Simulation summary

With hybrid DFT (HSE06), we obtain for half-Heusler PdSbSc (F-43m) (+0.5% biaxial strain in the (001) plane) a calculated lowest direct band-gap energy E_dir of 1.434 eV.

With B3LYP, we obtain for gamma-BrH4N (P4/nmm) (+0.75% uniaxial strain along [100]) a calculated lowest direct band-gap energy E_dir of 5.890 eV.

Calculations on tetragonal CuS2Sc (I-42d) (+1.12% shear strain between [001] and [110]) with hybrid DFT (HSE06) yield a calculated lowest direct band-gap energy E_dir of 2.452 eV. In experiments on unstrained CuS2Sc (P3m1), the smallest direct gap is 2.3 eV (optical absorption).

Calculations on monoclinic AlGaTe3 (Cc) with hybrid DFT (HSE06) yield a calculated lowest direct band-gap energy E_dir of 1.442 eV.

Calculations on rhombohedral S2W (at 1 GPa) with r2SCAN+D3(BJ) yield a calculated lowest direct band-gap energy E_dir of 2.003 eV. As measured, S2W (3R, R3m) at ambient pressure has a smallest direct gap of 2.06 eV (77 K, A exciton transition energy, exciton binding not added).

Calculations on tetragonal KP2Ta (I-42d) with GW (G₀W₀@PBEsol) yield a calculated lowest direct band-gap energy E_dir of 1.429 eV.

With EV93, we obtain for rhombohedral H2NaPtRb (R3m) a calculated lowest direct band-gap energy E_dir of 2.137 eV.

With hybrid DFT (HSE06), we obtain for GaAl3As2PSb (Cm) a calculated lowest direct band-gap energy E_dir of 1.220 eV.

Calculations on Ca2Zn3S4Te (R3m) with HISS yield a calculated lowest direct band-gap energy E_dir of 1.316 eV.

Calculations on rhombohedral Al4CuGaO8 (R3m) with DFT (LDA) yield a calculated lowest direct band-gap energy E_dir of 0.599 eV.

With HSE06+D3, we obtain for orthorhombic BFS (Amm2) a calculated lowest direct band-gap energy E_dir of 4.067 eV.

Calculations on rhombohedral C3Lu2N6 (R32) (+2.25% biaxial strain in the (10-10) plane) with hybrid DFT (HSE06) yield a calculated lowest direct band-gap energy E_dir of 4.882 eV.

Calculations on trigonal AlIn2P2Sb (P3m1) with hybrid DFT (HSE06) yield a calculated lowest direct band-gap energy E_dir of 0.935 eV.

With DFT (LDA), we obtain for trigonal CdMg2O3 (P-3m1) (+0.8% biaxial strain in the (10-10) plane) a calculated lowest direct band-gap energy E_dir of 2.208 eV.

With hybrid DFT (HSE06), we obtain for monoclinic Cl4InK2Rb (P2/m) a calculated lowest direct band-gap energy E_dir of 4.441 eV.

Calculations on Cu2CdGeTe4 (I-42m) (at 0.5 GPa) with r2SCAN+rVV10 yield a calculated lowest direct band-gap energy E_dir of 0.229 eV.

With HSE06+D3(BJ), we obtain for rhombohedral AlBi3Te6 (R3m) a calculated lowest direct band-gap energy E_dir of 1.072 eV.

With optB88-vdW, we obtain for orthorhombic ordered Cd0.5Zn0.5Se0.5Te0.5 (I2_12_12_1) (at 6 GPa) a calculated lowest direct band-gap energy E_dir of 0.823 eV.

With hybrid DFT (HSE06), we obtain for CaAgGaSe2S (P1) a calculated lowest direct band-gap energy E_dir of 2.407 eV.

Calculations on Be2CuAlTe4 (I-42m) (at 3 GPa) with HISS yield a calculated lowest direct band-gap energy E_dir of 2.649 eV.

Calculations on hexagonal Mg3N2 (P6_3/mmc) with hybrid DFT (HSE06) yield a calculated lowest direct band-gap energy E_dir of 2.519 eV. Experimentally, Mg3N2 (Ia-3) has a band gap of 2.8 eV.

Calculations on monoclinic Cu2MgSeSiTe3 (Cm) with DFT (r2SCAN) yield a calculated lowest direct band-gap energy E_dir of 1.053 eV.

Calculations on TiSi3C4 (R3m) with optB88-vdW yield a calculated lowest direct band-gap energy E_dir of 1.524 eV.

Calculations on Ca3MgPNI2 (Pm) with hybrid DFT (HSE06) yield a calculated lowest direct band-gap energy E_dir of 2.518 eV.

Calculations on Ga4AlAs2Sb3 (Imm2) with GW (G₀W₀@r2SCAN) yield a calculated lowest direct band-gap energy E_dir of 1.013 eV.

Calculations on Cd2YBiO6 (R3) with M05-2X yield a calculated lowest direct band-gap energy E_dir of 5.885 eV.

With HSE06+D3(BJ), we obtain for monoclinic O3S (P2_1/c) (+1.5% biaxial strain in the (001) plane) a calculated lowest direct band-gap energy E_dir of 7.784 eV, an E_strained − E_unstrained of 0.852 meV/atom and a mean in-plane stress σ∥ (positive = tensile) of 0.686 GPa.

Calculations on tetragonal ordered RbNa0.5Li0.5Se (P-4m2) with DD-r2SCANH yield a calculated lowest direct band-gap energy E_dir of 4.284 eV.

With HSE03, we obtain for rhombohedral CdPbSSe (R3m) a calculated lowest direct band-gap energy E_dir of 1.370 eV.

With HISS, we obtain for monoclinic CaKO4RbSn (P2/m) (+3% biaxial strain in the (001) plane) a calculated lowest direct band-gap energy E_dir of 4.435 eV.

Calculations on MgInAlTe4 (I-4) (+2% uniaxial strain along [100], other dimensions held) with PBE0-1/3 yield a calculated lowest direct band-gap energy E_dir of 3.476 eV.

Calculations on tetragonal ordered Hf0.5Zr0.5CoAs (P-4m2) (on the lattice of HfZrIr2As2) with WC yield a calculated lowest direct band-gap energy E_dir of 0.735 eV.